Compound  Symmetry  System  experimental value  Theory  Remark  Calculated VBM–CBM gap [eV]
hexagonal WRh5  No. 189  -  -  DFT (LDA)  -  0.0
Sr2AgCuS4  C2/m  -  -  r2SCAN0+SOC  -  1.7
monoclinic SrCaCdS3  No. 15  on the lattice of SrCaMgS3  -  rev-vdW-DF2  -  2.3
LiHg2TlSeS3  Cm  -  -  hybrid DFT (HSE06)  -  1.2
monoclinic N2S3O2  No. 15  -  -  HSE06+D3(BJ)  -  2.3
tetragonal Ag2AlGaS4  No. 82  -  -  B3LYP  -  3.0
cubic MgCd3Te4  No. 215  -  -  r2SCAN-L  -  1.5
orthorhombic Zr2TiPt3GeSi2  No. 44  +0.75% shear strain between [010] and [001]  -  TASK  -  1.5
orthorhombic Se  No. 63  -  Se (hexagonal, P3121): band gap 1.74 eV (300 K, direct)  HSE06+D3  -  1.5
cubic TaIrGe  No. 216  on the lattice of TaIrSi  unstrained TaIrGe (cubic half-Heusler (LiAlSi-type), F-43m): band gap 1.64 eV (ceramic, 300 K, UV-vis diffuse reflectance)  DD-RSH-CAM  -  1.4
rhombohedral Ti2GeO  No. 160  -  -  PBEsol+DMFT  -  0.0
monoclinic TaAl2F8  No. 12  -  -  hybrid DFT (HSE06)  doubtful: a missing or small moment may come from starting with too little spin, or none  0.0
orthorhombic TiAu3  No. 69  -  -  PBEsol+DMFT  -  0.0
monoclinic SiSn  No. 8  at 3 GPa  -  hybrid DFT (HSE06)  doubtful  0.3
monoclinic Nb2ZrTiS4Se4  No. 12  -  -  rVV10  -  0.0
cubic Cs4K3RbTe4  No. 215  -  -  evGW@r2SCAN  -  3.7
orthorhombic CuAlO2  No. 33  -  -  PBEsol+D3(BJ)  -  0.5
cubic MnRhPtZn  No. 216  -  -  hybrid DFT (HSE06)  -  0.0
trigonal Cs2ZrCl6  No. 164  -  Cs2ZrCl6 (Fm-3m): optical gap 4.77 eV (nanostructure, UV-visible absorption onset)  DFT (r2SCAN)  -  4.1
chalcopyrite CuInS2  -  -  band gap 1.5 eV (tetragonal, direct)  hybrid DFT (HSE06)  -  1.2
trigonal Ti2Mo2S5Se3  No. 156  -  -  rVV10  -  0.0
rhombohedral ScAl4AgSe8  No. 160  -  -  SCAN+rVV10  -  0.8
chalcopyrite CdSnAs2  -  -  band gap 0.26 eV (chalcopyrite)  optB88-vdW  -  0.0
tetragonal Mg2CdZnSe4  No. 115  +2% biaxial strain in the (110) plane, other dimensions held  -  r2SCAN+D3(BJ)  -  2.0
chalcopyrite MgGeP2  -  -  MgGeP2 (sphalerite, F-43m): band gap 2.0 eV  DFT (PBEsol)  -  1.3
trigonal Cd2OS  No. 156  at 2 GPa  -  hybrid DFT (HSE06)  -  0.6
orthorhombic ScRhCuSi2  No. 22  -  -  hybrid DFT (HSE06)  -  0.0
Sn5Ge4C3  P3m1  -  -  hybrid DFT (HSE06)  -  0.0
orthorhombic HfMoGe  No. 62  +0.5% biaxial strain in the (010) plane  -  hybrid DFT (HSE06)  -  0.0
monoclinic Tl3TeBr  No. 12  on the lattice of Tl3TeCl  -  r2SCAN+SOC  -  0.5
tetragonal AlB4N5  No. 119  -  -  GW (G0W0 from r2SCAN)  -  5.0
cubic Rb2AgRhF6  No. 225  on the lattice of Cs2AgRhF6  -  DD-r2SCANH  -  6.1